Lattice constant a: theory against experiment

EuNi5 (P6/mmm)
- experiment: 4.905 Å (diffraction)
- experiment: 4.911 Å (CaCu5 type)
- experiment: 4.92 Å (diffraction)
- calculated, PBEsol: 4.874 Å

CdI2-type ZrTe2
- experiment: 3.95 Å (octahedral coordination)
- experiment: 3.94 Å (CdI2 type)
- experiment: 3.956 Å
- calculated, rVV10: 4.015 Å
- calculated, r²SCAN+D3(BJ): 3.985 Å
- calculated, r²SCAN+rVV10: 3.983 Å

Ba2CdB6O12 (R-3)
- experiment: 7.143 Å (X-ray diffraction)
- calculated, PBEsol: 7.142 Å
- calculated, PBE: 7.232 Å

VI2 (P-3m1)
- experiment: 4.058 Å (CdI2 type)
- experiment: 4.06 Å (CdI2 type, 298 K)
- calculated, PBE+D3(BJ): 4.046 Å

NaMgAs (P4/nmm)
- experiment: 4.417 Å (diffraction)
- experiment: 4.422 Å
- calculated, PBE: 4.419 Å
- calculated, r2SCAN: 4.395 Å
- calculated, PBEsol: 4.376 Å

Er (P63/mmc)
- experiment: 3.562 Å (hcp, 301 K, X-ray diffraction)
- experiment: 3.56 Å (hcp, 293 K, X-ray diffraction)
- calculated, LDA: 3.444 Å
- calculated, r2SCAN: 3.553 Å
- calculated, HSEsol: 3.533 Å
- calculated, PBEsol: 3.517 Å
- calculated, MS2: 3.526 Å
- calculated, PBE: 3.583 Å
- calculated, vdW-DF2: 3.623 Å
- calculated, BEEF-vdW: 3.574 Å

BaZnAsF (P4/nmm)
- experiment: 4.238 Å (tetragonal ZrCuSiAs-type, 300 K, powder XRD)
- experiment: 4.235 Å (powder XRD)
- calculated, r2SCAN: 4.233 Å
- calculated, PBE: 4.271 Å
- calculated, PBEsol: 4.202 Å

Eu3S4 (I-43d)
- experiment: 8.537 Å (Th3P4 type)
- experiment: 8.532 Å (Th3P4 type)
- experiment: 8.533 Å (Th3P4 type)
- calculated, PBE: 8.569 Å
- calculated, r²SCAN+D4: 8.544 Å
- calculated, PBE0: 8.565 Å
- calculated, PBEsol: 8.398 Å
- calculated, r2SCAN: 8.576 Å
- calculated, PBE+D3: 8.448 Å
- calculated, LDA: 8.305 Å
- calculated, HSE06: 8.566 Å